Computed values

When Bi replacing S (next to 3 Cr and 1 Ni) in Cr4NiGaS8 (#119) (1 out of 16) is calculated with SCAN+rVV10 (remark: doubtful), the density of states within about 0.4 eV of the Fermi level is 0.251 states/eV per atom, the spin polarisation near the Fermi level is 28.32 %, the net spin moment of the cell is 21.18 μB and the largest spin moment on one atom is 2.931 μB. When Mn substituting for Ti (6-fold site) in Ti3Ni4Si4 (C2/m) (1 in 9) is calculated with r²SCAN, the lattice constant a is 7.294 Å, the lattice constant b is 12.09 Å, the lattice constant c is 3.707 Å, the mean distance from the doped site to its 6 nearest neighbours is 2.630 Å and the change in volume per atom is 0.069 %. When ScMn3Ni8 (#156) is calculated with r²SCAN, the density of states within about 0.4 eV of the Fermi level is 0.785 states/eV per atom, the spin polarisation near the Fermi level is -50.04 % and the largest spin moment on one atom is 4.017 μB. When Ga5Sb2AsSe3 (Pmm2) is calculated with r²SCAN, the hole mass (harmonic mean over directions) is 0.228 m_e, the shear modulus (Hill average) is 23.91 GPa, the Young's modulus (Hill average) is 59.88 GPa, the energy of mixing from Ga5As3Se3 and Ga5Sb3Se3 in the Pmm2 structure is 10.55 meV/atom, the Poisson's ratio (Hill average) is 0.252 and the longitudinal speed of sound in a polycrystal is 3.771 km/s. We ran OFR2 on a neutral Ca vacancy in Ca3ZnAl3Ge2 (P-62m) (27-atom cell) and found that its density of states within about 0.4 eV of the Fermi level is 0.261 states/eV per atom. We ran HSE on W substituting for Nb (next to 3 C and 3 N) in Zr3Nb2CN4 (Cm) (1 in 6) and found that its density of states within about 0.4 eV of the Fermi level is 0.264 states/eV per atom. We ran WC on a neutral missing Cl atom in Li2ClBr (#115) (supercell of 32 atoms) and found that its net spin moment of the cell is 1 μB and its largest spin moment on one atom is 0.022 μB. We ran MS-B86bl on the Na4TlI5 (010) surface (#71) (13.2 Å thick layer) and found that its calculated smallest direct gap is 3.744 eV. When SrPt3Ga2 (P6/mmm) is calculated with HSE12+SOC, the volume is 18 Å³/atom. When the HgS (100) surface (#31) (9.6 Å thick layer) is calculated with GGA-PBEsol, the ionization potential is 5.4 eV. Experimentally, HgS (phase not stated) has an ionisation energy of 5.9 eV (photoelectric threshold). When GaTaO4 (C2/m) is calculated with SOGGA, the calculated smallest direct gap is 3.845 eV. We ran HSE12s on the RuBiSb (010) surface (#14) (13.6 Å thick layer) and found that its electron affinity is 4.4 eV. When Ba6Ni2S3O5 (#5) is calculated with GGA-PBEsol (remark: doubtful: the cell and its end members may not have kept one structure), the energy of mixing from Ba3NiO4 and Ba3NiS4 in the R-3c structure is 85.93 meV/atom. We ran r2SCAN+D3(BJ)-ATM on the Hf2GaN (11-20) surface (#160) (6.3 Å thick layer) and found that its calculated band gap is 0.0 eV. When the LaPtSbO6 (11-20) surface (#149) (5.3 Å thick layer) is calculated with r2SCAN+rVV10, the ionization potential is 6.4 eV. We ran r2SCAN+SOC on Hg replacing In (site 1 of 5) in Ba2In7Al (#21) (1 out of 21) and found that its density of states within about 0.4 eV of the Fermi level is 0.277 states/eV per atom. When the (11-20) surface of BaAuO2 (P63/mmc) (4.2 Å film) is calculated with WC (remark: doubtful: a missing or small moment may come from starting with too little spin, or none), the density of states within about 0.2 eV of the Fermi level is 1.694 states/eV per atom. When the Ba2YS3 (010) surface (#12) (6.3 Å thick layer) is calculated with HSE (remark: doubtful: it includes the strain energy of another functional's geometry), the surface energy is 0.9 J/m2. When Hf replacing Pb in rock-salt PbSe (x_Hf = 6.25%) is calculated with r²SCAN (remark: doubtful: the moment doesn't fit the electron count, so bands are partly filled on this k-mesh), the net spin moment of the cell is 0.987 μB and the largest spin moment on one atom is 0.102 μB. When the (010) surface of FeB4 (Pnnm) (7.9 Å film) is calculated with LDA, the calculated band gap is 0.0 eV. Experimentally, bulk FeB4 (Pnnm) has a band gap of 0 eV (a metal, no gap). When the Ir3CuZn4 (100) surface (#139) (10.5 Å thick layer) is calculated with HSE, the density of states within about 0.2 eV of the Fermi level is 0.247 states/eV per atom. We ran GGA-PBEsol on a film, in (110) orientation, of PdNiCu4 (~9 Å thick, outermost Cu replaced by Au) and found that its mean distance to the nearest neighbour is 2.458 Å, its height between the outermost atoms is 8.150 Å and its distance from a replaced site to the nearest atom of the rest of the film is 2.418 Å. We ran GGA-PBEsol on Pb replacing Bi (next to 4 Au and 6 Sb) in In3Au4Sb3Bi2 (#8) (1 out of 6) and found that its density of states within about 0.4 eV of the Fermi level is 0.384 states/eV per atom. We ran HSE on a neutral Al vacancy (next to 6 Al, 2 Cu, 3 Mo and 1 W) in WMo3Cu2Al10 (Cmmm) (32-atom cell) and found that its density of states within about 0.4 eV of the Fermi level is 0.318 states/eV per atom. We ran HSE on Fe substituting for Sn in SrSnO3 (Imma) (1 in 6) and found that its substitution energy is 1.9 eV. When Ti replacing Sr in Sr2SnO4 (#64) (1 out of 8) is calculated with r²SCAN (remark: doubtful: two programs disagree under PBEsol), the substitution energy is 1.5 eV. When the LiLuTe2 (11-20) surface (#166) (14.7 Å thick layer) is calculated with HSE, the calculated smallest direct gap is 1.813 eV. When a film, in (010) orientation, of Li2TlCl3 (~8 Å thick, indexed on the ordered crystal's axes, outermost Tl replaced by Cs) is calculated with r²SCAN, the electron affinity is 1.3 eV. When Ge replacing O (site 3 of 5) in y-Y2Si2O7 (1 out of 28) is calculated with HSE, the lattice constant a is 5.030 Å, the lattice constant b is 7.989 Å, the lattice constant c is 7.540 Å, the mean distance from the doped site to its 2 nearest neighbours is 2.256 Å and the change in volume per atom is 1.965 %. When MgZrIrAl (#216) is calculated with vdW-DF-cx (remark: doubtful: it includes the strain energy of another functional's geometry), the formation energy is -0.6 eV/atom. We ran vdW-DF-cx on neutral Hf on the Zr site in Hf3ZrP4 (#156) (supercell of 32 atoms) and found that its density of states within about 0.4 eV of the Fermi level is 0.274 states/eV per atom. We ran r²SCAN on MgNi2Cu3 (#191) and found that its lattice constant a is 4.734 Å and its lattice constant c is 4.023 Å.